Calculations on a (100)-oriented CSi2 surface in Imm2, no. 44 (6.4 Å film) with Tersoff (force field) yield a surface energy of 1.65 J/m². Calculations on Pt2GeSi in Pmc21 with AM05 yield a density of states within about 0.2 eV of the Fermi level of 0.246 states/eV per atom. Calculations on the (10-10) surface of hcp Zn in P63/mmc (13.6 Å film) with LDA (remark: doubtful) yield a density of states within about 0.4 eV of the Fermi level of 0.233 states/eV per atom. With PBE, we obtain for a two-dimensional crystal of NbSSe in R3m, no. 160 (4 layers) (remark: doubtful) a work function of 5.87 eV. Calculations on HfTa2Nb2C5 in Cm, no. 8 with PBEsol yield a volume of 11.2 Å³ per atom. Calculations on marcasite sodium hyperoxide with PBEsol yield a calculated band gap of 0.00 eV. Calculations on neutral silicon on the nickel site (site 3 of 3) in VCo4Ni3Si4 in Pm, no. 6 (24-atom cell) with PBEsol yield a density of states within about 0.4 eV of the Fermi level of 0.753 states/eV per atom. With r2SCAN, we obtain for Sc substituting for Hf in AlB2-type HfB2 in P6/mmm (1 in 8) a substitution energy of 0.22 eV. With r2SCAN+D3(BJ), we obtain for tellurium replacing phosphorus (next to 3 Li and 6 Mg) in MgLiP in P-62m, no. 189 (11.1% Te) (remark: doubtful) a calculated widest gap near the Fermi level of 0.637 eV. Measurements on undoped MgLiP (cubic MgAgAs type (C1b, half-Heusler), F-43m) find a band gap of 2.3 eV (powder, 300 K, UV-Vis diffuse reflectance). Calculations on Sb substituting for Se (site 3 of 3) in Sn4Se7S in P3m1 (1 in 21) with HSE06+D3(BJ)-ATM (remark: doubtful) yield a calculated widest gap near the Fermi level of 0.482 eV. Calculations on a (100)-oriented Ga4AlP2As3 surface in I-4m2, no. 119 (5.9 Å film) with r2SCAN yield a surface energy of 0.86 J/m². With PBEsol, we obtain for Sn3SiGe4 in P-43m, no. 215 an energy of formation of 0.05 eV per atom. With AM05, we obtain for a (110)-oriented SnGe surface in F-43m, no. 216 (8.8 Å film, hydrogen-capped) an ionization potential of 4.40 eV. With PBEsol, we obtain for a (10-10)-oriented Mg2Sc surface in P63/mmc, no. 194 (8.3 Å film) a work function of 3.60 eV. Calculations on cadmium replacing indium (site 2 of 3) in In3GaP2As2 in P1, no. 1 (1 in 12) with PBE yield a lattice constant a of 4.187 Å, a lattice constant b of 7.266 Å, a lattice constant c of 7.359 Å, a mean distance from the doped site to its 4 nearest neighbours of 2.606 Å and a change in volume per atom of -0.587 %. With r2SCAN, we obtain for a (100)-oriented Fe2AlB2 surface in Cmmm, no. 65 (4.3 Å film) (remark: doubtful) a work function of 4.56 eV.